{"formula": "SnGeTeSe", "case": "sheet", "xc": "PBE", "energy of mixing from SnGeSe2 and SnGeTe2 as such sheets [meV/atom]": 10.86}
{"formula": "carbon", "sg": "R-3, no. 148", "case": "(10-11) slab, H-passivated thin film, t = 13.4 Å", "xc": "PBE", "ionization potential [eV]": 3.91}
{"formula": "ZrHf2Se5Te", "sg": "P3m1, no. 156", "xc": "r2SCAN+rVV10", "density of states within about 0.4 eV of the Fermi level [states/eV per atom]": 0.115}
{"formula": "Ga5As3Sb2", "sg": "Cm, no. 8", "case": "(010) slab, 6.3 Å thick film", "xc": "PBE+D3(BJ)", "theoretical band gap [eV]": 0.29, "measured": "GaAs0.6Sb0.4 (alloy, F-43m): band gap = 0.95 eV (298 K, E0 transition; flash-evaporated films and bulk samples, optical measurement)"}
{"formula": "A15 Ta3Ge", "xc": "PW91", "remark": "doubtful", "density of states within about 0.4 eV of the Fermi level [states/eV per atom]": 0.900}
{"formula": "antifluorite magnesium germanide", "case": "(111) slab, 14.7 Å thick film", "xc": "PBE", "remark": "doubtful: it includes the strain energy of another functional's geometry", "surface energy [J/m²]": 0.57}
{"formula": "indium monoselenide", "sg": "Pnnm, no. 58", "case": "(001) slab, 6.2 Å thick film", "xc": "HSE06@PBE", "ionization potential [eV]": 5.83}
{"formula": "SnBi2GeO7", "sg": "Imma, no. 74", "xc": "PBE", "remark": "doubtful: the cell and its end members may not have kept one structure", "energy of mixing from Bi2Sn2O7 and Bi2Ge2O7 in the Fd-3m structure [meV/atom]": -0.036}
{"formula": "wurtzite cadmium selenide", "case": "(10-10) slab, 7.5 Å thick film", "xc": "PBEsol", "mean distance to the nearest neighbour [Å]": 2.564, "distance between the film's outermost nuclei [Å]": 5.518, "shortest distance between two atoms [Å]": 2.523}
{"formula": "NbTiGe4", "sg": "F222, no. 22", "case": "(110) slab, 6.6 Å thick film", "xc": "PBEsol", "work function [eV]": 4.50}
{"formula": "LuYCl6", "sg": "C2, no. 5", "case": "sheet, 1L", "xc": "r2SCAN+D3(BJ)-ATM", "cleavage energy [J/m²]": 0.13}
{"formula": "ZnMg3O4", "sg": "Cmmm, no. 65", "case": "substitutional Ag impurity at the Zn site, 1/4 substitution", "xc": "PBEsol", "lattice constant a [Å]": 5.984, "lattice constant b [Å]": 8.590, "lattice constant c [Å]": 3.000, "mean distance from the doped site to its 6 nearest neighbours [Å]": 2.244, "change in volume per atom [%]": 2.172}
{"formula": "silicon", "sg": "C2/m, no. 12", "case": "neutral monovacancy (site 3 of 4), 48-atom supercell", "xc": "SCC-DFTB (tight binding)", "net spin moment of the cell [μB]": 0.000, "largest spin moment on one atom [μB]": 0.000}
{"formula": "lithium iron arsenide", "sg": "P4/nmm, no. 129", "case": "(100) slab, 5.7 Å thick film", "xc": "revPBE", "remark": "doubtful: it includes the strain energy of another functional's geometry", "surface energy [J/m²]": 1.01}
{"formula": "GeSi3", "sg": "Fmm2", "case": "(100) surface, 7.8 Å film, hydrogen-capped", "xc": "PBEsol", "distance between the film's outermost nuclei other than H [Å]": 5.832, "shortest distance between two atoms other than H [Å]": 2.334}
{"formula": "Mg3AsSb", "sg": "Pmm2, no. 25", "case": "neutral As monovacancy, 30-atom supercell", "xc": "PBE", "mean outward shift of the defect site's first shell of neighbours [Å]": -0.020, "largest shift of a host atom [Å]": 0.214}
{"formula": "PdSe2", "sg": "Pa-3", "case": "(111) surface, 7.2 Å film", "xc": "r²SCAN", "work function [eV]": 5.65, "measured": "PdSe2 (puckered pentagonal layered, Pbca): work function = 4.88 eV (film, 20 layers, Kelvin probe force microscopy)"}
{"formula": "BiSbTe3", "sg": "P2/m, no. 10", "case": "sheet, 1L", "xc": "PBE0@PBE", "ionization potential [eV]": 5.58}
{"formula": "BeLiAs", "sg": "P4/nmm, no. 129", "case": "(100) slab, 7.5 Å thick film", "xc": "SCAN", "ionization potential [eV]": 4.33}
{"formula": "iron palladium", "sg": "R-3m, no. 166", "xc": "PBEsol", "density of states within about 0.4 eV of the Fermi level [states/eV per atom]": 0.934, "spin polarisation near the Fermi level [%]": -60.93, "largest spin moment on one atom [μB]": 2.841, "measured": "FePd (CuAu (L1_0) type, ordered, P4/mmm): ordered moment = 2.9 μB (for Fe, extrapolated to 0 K, neutron diffraction and magnetization)"}
{"formula": "Si3Ge2Sn", "sg": "P3m1, no. 156", "case": "(11-20) slab, H-passivated thin film, t = 8.1 Å", "xc": "HSE06@PBE", "theoretical smallest direct gap [eV]": 1.798}
{"formula": "PtCoSi4", "sg": "R-3m, no. 166", "case": "substitutional Ni impurity at the Co site, 1/4 substitution", "xc": "PBE", "lattice constant a [Å]": 3.916, "lattice constant c [Å]": 19.77, "mean distance from the doped site to its 8 nearest neighbours [Å]": 2.382, "change in volume per atom [%]": 0.610}
{"formula": "TiPbCaSrO6", "sg": "I-4, no. 82", "xc": "MACE-MPA-0 (machine-learned potential)", "formation energy [eV per atom]": -2.54}
{"formula": "ScInO3", "sg": "R3c", "case": "(11-20) surface, 5.4 Å film", "xc": "PBEsol", "ionization potential [eV]": 6.56}